Computed values

According to DFT-r2SCAN, monoclinic GaSc2Y3N6 (No. 8) has a ρ of 5.484 g/cm^3, a mean nearest-neighbour distance of 2.235 Å, an a-axis lattice constant of 14.73 Å, a lattice parameter b of 3.284 Å, a c lattice constant of 6.537 Å and a cell angle beta (conventional cell) of 102.3 degrees.

According to DFT-PBEsol, tetragonal Nb2CN (No. 123) has a ρ of 8.187 g/cm^3 and a mean nearest-neighbour distance of 2.205 Å.

At the DFT-r2SCAN level, AgCuPdSb (F-43m) shows a ρ of 9.871 g/cm^3, a mean nearest-neighbour distance of 2.795 Å, an a-axis lattice constant of 6.454 Å and an average distance from the Sb site to its 8 nearest neighbors of 2.795 Å.

According to DFT-PBEsol, wurtzite HgTe (P63mc) has a ρ of 7.867 g/cm^3, a mean nearest-neighbour distance of 2.821 Å, an a-axis lattice constant of 4.602 Å, a c lattice constant of 7.553 Å and an average distance from the Hg site to its 4 nearest neighbors of 2.823 Å. Measurements on HgTe (coloradoite, F-43m) find a density of 8.07 g/cm³ (natural mineral).

At the PBE+D3(BJ) level, ε-indium monoselenide (No. 187) shows a ρ of 5.545 g/cm^3, a mean nearest-neighbour distance of 2.655 Å, an a-axis lattice constant of 4.023 Å, a c lattice constant of 16.56 Å and a min. NN distance for In of 2.655 Å. When InSe (P-6m2) is measured, a = 4.005, c = 16.64 Å (X-ray diffraction). When InSe (phase not stated) is measured, the density is 5.55 g/cm³.

At the DFT-PBE level, zinc-blende cadmium selenide (No. 216) shows a ρ of 5.375 g/cm^3, a mean nearest-neighbour distance of 2.678 Å, an a-axis lattice constant of 6.184 Å and an average distance from the Se site to its 4 nearest neighbors of 2.678 Å. When it is measured, the density is 5.67 g/cm³ (zincblende) and a = 6.081 Å (cubic).

According to DFT-PBEsol, CoAl2O4 (Fd-3m) (+3.6% biaxial strain in the (001) plane) has a ρ of 4.317 g/cm^3, a mean nearest-neighbour distance of 1.903 Å, a shortest O–neighbor distance in the first coordination shell of 1.892 Å, a distance from oxygen to the furthest atom in its first coordination sphere of 1.972 Å and a relative change in the (001) interplanar spacing of -3.997 %. Experiment gives unstrained CoAl2O4 (cubic, Fd-3m) a density of 4.37 g/cm³.

At the DFT-PBEsol level, tetragonal MgCu3PdV3 (No. 99) shows a ρ of 7.430 g/cm^3, a mean nearest-neighbour distance of 2.570 Å, an a-axis lattice constant of 3.769 Å, a c lattice constant of 7.462 Å and an average distance from the Mg site to its 12 nearest neighbors of 2.683 Å.

At the DFT-PBEsol level, orthorhombic W2TiCN2 (No. 38) shows a ρ of 12.58 g/cm^3, a mean nearest-neighbour distance of 2.151 Å, an a-axis lattice constant of 2.802 Å, a lattice parameter b of 2.884 Å, a c lattice constant of 14.89 Å and an average distance from the Ti site to its 6 nearest neighbors of 2.187 Å.

According to DFT-PBE, trigonal InBPSb (No. 156) has a ρ of 5.190 g/cm^3, a mean nearest-neighbour distance of 2.218 Å, an a-axis lattice constant of 3.926 Å, a c lattice constant of 6.672 Å and an average distance from the B site to its 4 nearest neighbors of 2.290 Å.

According to DFT-PBE, trigonal Cr4TaCN4 (No. 156) has a ρ of 8.662 g/cm^3, a mean nearest-neighbour distance of 2.058 Å, an a-axis lattice constant of 2.762 Å, a c lattice constant of 13.26 Å and an average distance from the Cr site to its 6 nearest neighbors of 2.048 Å.

According to DFT-PBEsol, VGeGa (Fdd2) has a ρ of 7.477 g/cm^3, a mean nearest-neighbour distance of 2.541 Å, an a-axis lattice constant of 4.867 Å, a lattice parameter b of 8.545 Å, a c lattice constant of 8.258 Å and an average distance from the Ga site to its 10 nearest neighbors of 2.694 Å.

According to PBE+D3(BJ), NaAlTe2 (Amm2) has a ρ of 4.584 g/cm^3, a mean nearest-neighbour distance of 2.763 Å, an a-axis lattice constant of 3.881 Å, a lattice parameter b of 3.846 Å, a c lattice constant of 14.81 Å and an average distance from the Na site to its 5 nearest neighbors of 3.105 Å.

According to DFT-PBEsol, cubic InNaCs2F6 (No. 225) has a ρ of 4.925 g/cm^3, a mean nearest-neighbour distance of 2.327 Å, an a-axis lattice constant of 8.871 Å and an average distance from the Na site to its 6 nearest neighbors of 2.343 Å. Measurements on InNaCs2F6 (Fm-3m) find a density of 4.87 g/cm³ (K2NaCrF6 type, X-ray density) and a = 8.905 Å (diffraction).

According to DFT-r2SCAN, Mg2SSe (Cm) has a ρ of 2.725 g/cm^3, a mean nearest-neighbour distance of 2.489 Å, an a-axis lattice constant of 15.04 Å, a lattice parameter b of 4.117 Å, a c lattice constant of 9.742 Å and a cell angle beta (conventional cell) of 104.7 degrees.

At the DFT-r2SCAN level, Pd4Al3Si (R3) shows a ρ of 7.802 g/cm^3, a mean nearest-neighbour distance of 2.529 Å, an a-axis lattice constant of 6.891 Å, a c lattice constant of 8.303 Å and an average distance from the Si site to its 13 nearest neighbors of 2.779 Å.

According to DFT-PBEsol, cubic GeHfO3 (No. 221) has a ρ of 7.355 g/cm^3, a mean nearest-neighbour distance of 2.205 Å, an a-axis lattice constant of 4.072 Å and an average distance from the Hf site to its 6 nearest neighbors of 2.036 Å.

According to DFT-r2SCAN, orthorhombic In2Sn2Au (No. 21) has a ρ of 8.803 g/cm^3, a mean nearest-neighbour distance of 2.870 Å, an a-axis lattice constant of 6.582 Å, a lattice parameter b of 11.84 Å, a c lattice constant of 6.427 Å and an average distance from the In site to its 4 nearest neighbors of 2.959 Å.

According to DFT-PBEsol, rhombohedral Mg4CdS5 (No. 160) has a ρ of 2.673 g/cm^3, a mean nearest-neighbour distance of 2.453 Å, an a-axis lattice constant of 4.029 Å, a c lattice constant of 49.05 Å and an average distance from the Mg site to its 4 nearest neighbors of 2.451 Å.

At the r2SCAN+D3(BJ) level, rhombohedral W2Se3S (No. 160) shows a ρ of 8.838 g/cm^3, a mean nearest-neighbour distance of 2.475 Å, an a-axis lattice constant of 6.536 Å and a c lattice constant of 19.40 Å.

At the DFT-r2SCAN level, cubic aluminum phosphide shows a ρ of 2.349 g/cm^3, a mean nearest-neighbour distance of 2.370 Å, an a-axis lattice constant of 5.472 Å and an average distance from the Al site to its 4 nearest neighbors of 2.370 Å. As measured, AlP (F-43m) has a density of 2.424 g/cm³ and a = 5.463 Å (synthesised from stoichiometric elements, X-ray diffraction).

At the DFT-PBE level, Si3As4 (I-43d) shows a ρ of 4.198 g/cm^3, a mean nearest-neighbour distance of 2.422 Å, an a-axis lattice constant of 8.469 Å and an average distance from the As site to its 3 nearest neighbors of 2.422 Å.

According to DFT-PBE, simple cubic arsenic has a ρ of 6.094 g/cm^3, a mean nearest-neighbour distance of 2.733 Å, an a-axis lattice constant of 2.733 Å and an average distance from the As site to its 6 nearest neighbors of 2.733 Å. In the lab, As (grey, R-3m) shows a density of 5.73 g/cm³ (293 K).

According to DFT-PBEsol, tetragonal PdY2O4 (No. 139) has a ρ of 6.520 g/cm^3, a mean nearest-neighbour distance of 2.123 Å, an a-axis lattice constant of 3.919 Å, a c lattice constant of 11.55 Å and an average distance from the Pd site to its 4 nearest neighbors of 1.959 Å.